| Compound | Symmetry | System | Functional | Remark | Result | lab value |
|---|---|---|---|---|---|---|
| ordered BeS₀.₅Se₀.₅ | I4̄2d | under 5 GPa pressure | r2SCAN | - | average volume per atom 15.0 Å³ per atom | - |
| Ti₂NbZn | I4/mmm | - | r2SCAN | - | average volume per atom 16.4 Å³ per atom | - |
| PbZnSe2 | Pmn21 | on the lattice of HgZnSe2 | HISS | doubtful: a control may not isolate what it is meant to, or may not be quite as described | calculated Eg 1.47 eV | - |
| MnRh₂Al₃ | P4/mmm | +3% isotropic strain within the (110) plane | MS1 | - | magnetization M 0.36 μ_B/atom | - |
| LuPdSi | P63/mmc | - | r2SCAN | - | average volume per atom 18.2 Å³ per atom | - |
| Hf₃Zn | P4/mmm | - | HSE06 | - | Debye temperature from elastic constants 274.9 K | - |
| ordered ZrW₀.₅Mo₁.₅ | R3̄m | - | PET-OMat-S (machine-learned potential) | without LO-TO splitting | top zone-centre optical mode 314 cm-1 | - |
| delafossite cuprous ferrite | R3̄m | - | PBEsol | doubtful: it relaxed to a cell whose proportions differ from the given one's by over 8% | magnetization M 0.25 μ_B/atom | saturation moment per atom 1.25 μB (delafossite, rhombohedral, powder, in a saturating field, 8 K, pulsed-field magnetization) |
| RbInSe | Cmcm | - | HSE06 | - | lowest zone-centre optic mode frequency (negative when imaginary) 43.91 cm-1 | - |
| Yb6NbO12 | R-3 | - | PBEsol | - | modulus of rigidity (Hill average) 69.59 GPa; E_VRH 182.0 GPa; single-crystal elastic constant C11 251.9 GPa; single-crystal elastic constant C12 123.3 GPa; single-crystal elastic constant C13 99.53 GPa; single-crystal elastic constant C33 272.9 GPa | - |
| TiIrCoAl | F4̄3m | under 8 GPa pressure | HSE06 | - | lowest zone-centre optic mode frequency (negative when imaginary) 203.8 cm-1 | - |
| TaRu5Si4 | P4/mmm | at 2 GPa | PBEsol | - | average volume per atom 12.8 Å³ per atom | - |
| ordered Cd₀.₅Hg₀.₅S₀.₂₅Se₀.₇₅ | P3m1 | - | PBEsol | - | average volume per atom 27.8 Å³ per atom | - |
| Cs2KRbAu2P2 | Pm | - | GW (G0W0@HSE06) | - | calculated Eg 1.85 eV | - |
| TiTa₂Pt | Ama2 | - | r2SCAN | - | near-Fermi-level density of states (DOS, window half-width ≈ 0.2 eV) 0.476 states/eV per atom | - |
| InGa5Te3Se3 | Cm | +1% uniaxial strain along [010] | r²SCAN+D3(BJ) | - | average volume per atom 28.6 Å³ per atom | - |
| L10 MnPd | P4/mmm | - | HISS | not the ground state; without LO-TO splitting | top zone-centre optical mode 201 cm-1 | - |
| CsAgPtF₆ | P312 | - | PBEsol | - | static εr 5.6 | - |
| V₃Ru | Immm | - | r2SCAN | - | ρ_calc 8.008 g/cc; average nearest-neighbour interatomic distance 2.562 Å; unit-cell parameter a 2.965 Å; lattice constant b 4.179 Å; lattice constant c 8.497 Å; mean bond length between the V site and its 8 nearest neighbours 2.577 Å | - |
| CdAuSn | F4̄3m | - | HSE06 | - | average volume per atom 23.6 Å³ per atom | - |
| MgMnNi₄Au₂N₂ | I4/mmm | - | OFR2 | not the ground state | calculated Eg 0.00 eV | - |
| Mg2RuIn | Imm2 | - | HSE06 | - | calculated Eg 0.00 eV | - |
| Rb₂SnAs₂ | Ibam | - | HSE06 | - | formation energy from the elements -0.48 eV atom⁻¹ | - |
| Ti₂NiAl₈ | P4/mmm | - | HSE06 | - | formation energy from the elements -0.45 eV atom⁻¹ | - |
| ordered Cd₀.₆Hg₀.₄Se | R3m | - | PET-OMAD-S (machine-learned potential) | - | lowest zone-centre optic mode frequency (negative when imaginary) 17.91 cm-1 | - |
| SrPt3Tl2 | P6/mmm | - | PET-MAD-S 1.6 (machine-learned potential) | without LO-TO splitting | top zone-centre optical mode 184 cm-1 | - |
| Ga₄PNSb₂ | Pmm2 | - | PBEsol | - | compression modulus 70 GPa | - |
| Zr2AgAl | P4/mmm | +1.5% uniaxial strain along [110] | PBEsol | - | average band velocity magnitude at EF 3.619 10⁵ m/s; energy relative to the unstrained structure 1.235 meV/atom; σ_uniaxial (tensile > 0) 1.584 GPa | - |
| Sr2RuGa | R3m | -1.5% biaxial strain in the (0001) plane | MS-PBEl | - | near-Fermi-level density of states (DOS, window half-width ≈ 0.2 eV) 0.775 states/eV per atom; average band velocity magnitude at EF 3.899 10⁵ m/s; energy relative to the unstrained structure 5.124 meV/atom; average in-plane stress (tensile positive) -1.670 GPa | - |
| ordered BaRhSi₁.₅Ge₁.₅ | C2 | uniaxial [001] strain of -1.5% | PET-OMAD-S (machine-learned potential) | without LO-TO splitting | top zone-centre optical mode 347 cm-1 | - |
| Hf₂N (dihafnium nitride) | P3̄m1 | - | HSE12s | - | near-Fermi-level density of states (DOS, window half-width ≈ 0.2 eV) 0.539 states/eV per atom; average band velocity magnitude at EF 3.995 10⁵ m/s | - |
| Ti₃AuN | Pm3̄m | - | PBEsol+DMFT | - | long-time d-shell moment in the paramagnet (maximum over sites) 0.253 Bohr magnetons; largest equal-time local magnetic moment of any d shell 1.601 Bohr magnetons; mass enhancement m*/m 1.332 | - |